rhombohedral Cu₃S₃SeV (space group #160), biaxial ε∥ = +2.25%, (0001) plane
functional: PBEsol
energy relative to the unstrained cell: 4.182 meV/atom
mean in-plane stress, positive in tension: 1.641 GPa

rhombohedral Cd₂Hg₃S₃Se₂ (space group #160)
functional: PET-OMAD-S (machine-learned potential)
remark: without LO-TO splitting
highest zone-center phonon: 273 cm⁻¹

orthorhombic CuGaO₂ (space group #33), biaxial ε∥ = -1%, (100) plane
functional: HSE06
calculated band gap: 1.33 eV
experiment: unstrained CuGaO2 (Pna21): band gap 1.47 eV (powder, diffuse reflectance absorption edge)

MgMnS2 (space group R3m)
functional: PBEsol
remark: not the ground state
hole mass (harmonic mean over directions): 0.470 m_e
largest spin moment on one atom: 4.281 μB

hexagonal C₂SiTa (space group #186), -0.75% uniaxial strain parallel to [11̄00]
functional: PBEsol
volume: 12.1 Å³ per atom

Pb2RuNbO6 (space group I4/m)
functional: PBE
lattice constant a: 5.678 Å
lattice constant c: 8.089 Å
density: 8.971 g/cm³
mean distance to the nearest neighbour: 2.146 Å

monoclinic ordered Ga₀.₇₅Al₀.₂₅P (space group #8), biaxial ε∥ = +2%, (010) plane
functional: PBEsol
remark: doubtful
electron effective mass: 0.34 electron masses

monoclinic AlGaIn₂N₄ (space group #8), +0.75% uniaxial strain parallel to [100]
functional: HSE06@PBE
calculated band gap: 1.56 eV

trigonal C₂NbSi (space group #156)
functional: PBEsol
density: 4.974 g/cm³
mean distance to the nearest neighbour: 1.962 Å
lattice constant a: 3.196 Å
lattice constant c: 10.94 Å
mean distance from the Nb site to its 4 nearest neighbours: 2.063 Å

tetragonal AlO₆Sn₂Ta (space group #123)
functional: PBE
density: 7.272 g/cm³
mean distance to the nearest neighbour: 2.086 Å
lattice constant a: 3.964 Å
lattice constant c: 7.868 Å
mean distance from the Sn site to its 17 nearest neighbours: 2.943 Å

monoclinic BInN₂ (space group #8)
functional: LDA
calculated band gap: 0.00 eV

rhombohedral BN₂Sc (space group #155)
functional: rev-vdW-DF2
volume: 11.4 Å³ per atom